With EAM (force field), we obtain for Ni2Pt3Cu5 (P2/m, no. 10) (remark: doubtful: it relaxed to a cell whose proportions differ from the given one's by over 8%; without LO-TO splitting) a highest optical phonon frequency at Γ of 277 cm-1.
With PBEsol+D3, we obtain for a sheet of CdI2 (-3% biaxial strain in its plane) (remark: without LO-TO splitting) a highest optical phonon frequency at Γ of 172 cm-1.
Calculations on TiAl2SrO6 (R32, no. 155) with SevenNet-0+D3(BJ) (machine-learned potential) (remark: without LO-TO splitting) yield a highest optical phonon frequency at Γ of 849 cm-1.
Calculations on MoSeTe (R3m, no. 160) (+2.25% shear strain between [1-100] and [11-20]) with PET-OMat-S+D3(BJ) (machine-learned potential) (remark: without LO-TO splitting) yield a highest optical phonon frequency at Γ of 321 cm-1.
Calculations on GaN (gallium nitride) (Fmm2, no. 42) (at 1.5 GPa) with rVV10 (remark: without LO-TO splitting) yield a highest optical phonon frequency at Γ of 705 cm-1. When GaN (F-43m) at ambient pressure is measured, the highest zone-centre phonon is 552 cm⁻¹.
With MACE-MPA-0 (machine-learned potential), we obtain for CdPb3S2Te2 (P4/mmm, no. 123) (remark: without LO-TO splitting) a highest optical phonon frequency at Γ of 162 cm-1.
Calculations on Ge2SiC (Pmm2, no. 25) (-1% uniaxial strain along [010]) with PBE (remark: without LO-TO splitting) yield a highest optical phonon frequency at Γ of 735 cm-1.
With PET-MAD-S 1.6 (machine-learned potential), we obtain for Hf3Zr4N7 (C2/m, no. 12) (remark: without LO-TO splitting) a highest optical phonon frequency at Γ of 504 cm-1.
With WC, we obtain for ordered SnS0.5Se0.5 (P4/mmm, no. 123) (+1.6% uniaxial strain along [100], other dimensions held) (remark: without LO-TO splitting) a highest optical phonon frequency at Γ of 95 cm-1.
With PET-OMat-S (machine-learned potential), we obtain for tetragonal tungsten disilicide (I4/mmm, no. 139) (-0.5% biaxial strain in the (001) plane) (remark: without LO-TO splitting) a highest optical phonon frequency at Γ of 433 cm-1. As measured, WSi2 (I4/mmm) has a highest zone-centre phonon of 450 cm⁻¹ (film, Raman scattering).
Calculations on wurtzite InP (P63mc) (-1% uniaxial strain along [0001]) with r2SCAN (remark: without LO-TO splitting) yield a highest optical phonon frequency at Γ of 337 cm-1. When InP (F-43m) is measured, the highest zone-centre phonon is 304 cm⁻¹ (at room temperature, by Raman scattering, on a single crystal).
With PBEsol, we obtain for ordered Ga0.5In0.5P0.5Sb0.5 (R3m, no. 160) (+1.6% uniaxial strain along [0001]) (remark: without LO-TO splitting) a highest optical phonon frequency at Γ of 321 cm-1.
Calculations on tetragonal zircon bismuth vanadate (I41/amd, no. 141) (at 3 GPa) with PBEsol (remark: without LO-TO splitting) yield a highest optical phonon frequency at Γ of 878 cm-1. Experiment gives BiVO4 (I41/amd) at ambient pressure a highest zone-centre phonon of 858 cm⁻¹ (Raman).
With LDA, we obtain for YTaO4 (yttrium tantalate) (P-4m2, no. 115) (remark: without LO-TO splitting) a highest optical phonon frequency at Γ of 682 cm-1. In the lab, YTaO4 (M fergusonite (monoclinic)) shows a highest zone-centre phonon of 825 cm⁻¹ (Raman-active modes only, Raman spectroscopy).
With rev-vdW-DF2, we obtain for GeSe2 (germanium diselenide) (P-3m1, no. 164) (remark: without LO-TO splitting) a highest optical phonon frequency at Γ of 262 cm-1.
Calculations on γ′-Co3Nb (-1% biaxial strain in the (001) plane) with PBE (remark: without LO-TO splitting) yield a highest optical phonon frequency at Γ of 262 cm-1.